Simulation summary

crystal & space group & case & method & remark & result & experiment \\
\hline
(100)-oriented LaBiAl2O6 surface & I-42m & slab thickness = 10.7 Å & PET-MAD-S 1.6 (machine-learned potential) & - & surface energy 1.4 J/m2 & - \\
(100)-oriented B31 NiSi surface & - & slab thickness = 10.3 Å & PBEsol & - & density of states within about 0.2 eV of the Fermi level 0.401 states/eV per atom & - \\
L10 FeNi & P4/mmm & - & PBE & doubtful: it includes the strain energy of another functional's geometry & energy of mixing from Ni and Fe in the Fm-3m structure -194.1 meV/atom & - \\
In6SbP3As2 & P3m1 & - & PET-OMAD-S+D3(BJ) (machine-learned potential) & - & elastic constant C44 22.61 GPa; highest zone-centre vibration of the computed cell 329.0 cm⁻¹ & - \\
Zn2HfSnO6 & R3 & neutral Zn-site vacancy (site 2 of 2), 40 atoms per supercell & PBE & - & net spin moment of the cell 2 μB; largest spin moment on one atom 0.205 μB & - \\
L12 Pd3Pt & Pm-3m & - & PBEsol & - & shear modulus (Hill average) 58.54 GPa; Young's modulus (Hill average) 161.7 GPa; energy of mixing from Pd and Pt in the Fm-3m structure -22.41 meV/atom; Poisson's ratio (Hill average) 0.381; longitudinal speed of sound in a polycrystal 4.571 km/s; transverse speed of sound in a polycrystal 2.002 km/s & - \\
(0001)-oriented W4Re surface & R-3m & slab thickness = 13.6 Å & r2SCAN & - & work function 4.0 eV & - \\
AgTaO3 & R-3c & neutral H interstitial defect, 30-atom supercell, referenced to the pure elements & PBE & - & formation energy 0.9 eV & - \\
InGaAl4N6 & Pm & - & SevenNet-0+D3(BJ) (machine-learned potential) & - & formation energy -1.1 eV/atom & - \\
MgZnO2 & P4/mmm & - & PBEsol & - & volume 10 Å³/atom & - \\
ZnSe & - & (10-10)-oriented slab, thickness ≈ 10 Å, S substituted for the outermost Se & PBEsol & - & ionization potential 5.9 eV & - \\
Li4TaBiNb2O12 & C2 & - & SevenNet-0 (machine-learned potential) & - & formation energy -2.2 eV/atom & - \\
Ba & Im-3m & - & PBE & - & bulk modulus 9 GPa & bulk modulus = 10.3 GPa (bcc, 298 K, annealed) \\
Sr2ZrMnO6 & P4/mmm & - & PET-OMat-S (machine-learned potential) & - & volume 13 Å³/atom & - \\
(0001)-oriented GeS2 surface & P3_221 & slab thickness = 9.2 Å & PBE & - & ionization potential 6.4 eV & - \\
(110)-oriented CdHgTe2 surface & Pmc2_1 & slab thickness = 11.9 Å & PET-OMat-S (machine-learned potential) & - & surface energy 0.1 J/m2 & - \\
Ti3C2Si & P6_3/mmc & neutral antisite C on the Si sublattice, 48-atom supercell, referenced to the pure elements & PET-OMat-S (machine-learned potential) & - & formation energy 2.7 eV & - \\
ScBiAl2O6 & R3 & neutral Bi vacancy, 40-atom cell & LAK & doubtful & net spin moment of the cell 0.000 μB; largest spin moment on one atom 0.000 μB & - \\
SrZrBi2 & R-3m & (11-20) surface, 8.6 Å film & PBEsol & - & surface energy 0.7 J/m2 & - \\
(110)-oriented rock-salt InP surface & - & slab thickness = 7.7 Å & rev-vdW-DF2 & doubtful: it includes the strain energy of another functional's geometry & surface energy 0.7 J/m2 & InP (F-43m): surface energy = 0.86 J/m² (single crystal, (110) face, indentation bend fracture) \\
VMoO5 & P4/n & ultrathin sheet, 1L & r²SCAN+D3(BJ) & - & ionization potential 6.3 eV & - \\
ε-GaSe & - & ultrathin sheet, 3 layers thick & PBE+D3(BJ) & - & ionization potential 5.3 eV & GaSe (P-6m2): ionisation energy = 5.4 eV (ultraviolet photoemission in ultrahigh vacuum) \\
MnFe3Co2Ni10 & Pmm2 & small pair separation & PBEsol & doubtful: the cells may differ in a second way, such as a distortion that only some of them made, so their differences needn't come from the stated change & interaction energy of the pair (negative for attraction) -0.079 eV & - \\
Si2GeSn & Cm & - & GFN1-xTB (tight binding) & - & volume 25 Å³/atom & - \\
Ti2GaAs3 & P-6m2 & P substituting for As (next to 3 Ga and 3 Ti), 1 of 12 replaced & PBEsol & - & density of states within about 0.4 eV of the Fermi level 0.588 states/eV per atom & - \\
Ru2CoRh3 & P3m1 & - & PBEsol & doubtful: the cell and its end members may not have kept one structure & energy of mixing from RuCo2 and RuRh2 in the P-3m1 structure 12.87 meV/atom & - \\
rock-salt NaBr & Fm-3m & - & revPBE & - & hole mass (harmonic mean over directions) 1.202 m_e; shear modulus (Hill average) 9.74 GPa; Young's modulus (Hill average) 24.31 GPa; elastic constant C11 30.10 GPa; elastic constant C12 9.02 GPa; elastic constant C44 9.25 GPa & shear modulus = 11.6 GPa, Young's modulus = 30 GPa (polycrystal, 298 K), C11 = 38.7 GPa (rock-salt, single crystal, 293 K), C12 = 10.01 GPa (300 K), C44 = 9.9 GPa (NaCl structure, single crystal, 298 K, adiabatic, ultrasonic) \\
AlCu & P4/mmm & (110) surface, 6.0 Å film & RPBE+D3 & - & work function 4.4 eV & - \\
PtPd2 & I4/mmm & (001) surface, 5.9 Å film & PBE & - & surface energy 1.6 J/m2 & - \\
WCu & P4/nmm & (100) surface, 9.5 Å film & PBEsol & - & density of states within about 0.2 eV of the Fermi level 0.585 states/eV per atom & - \\
K6Cl5Br & P2/m & Sr substituting for K (site 4 of 4), 1 of 12 replaced & PBE & - & substitution energy 0.9 eV & - \\
HfPtS2Se2 & Pm & ultrathin sheet, 1L & LDA & doubtful: it includes the strain energy of another functional's geometry & formation energy -0.9 eV/atom & - \\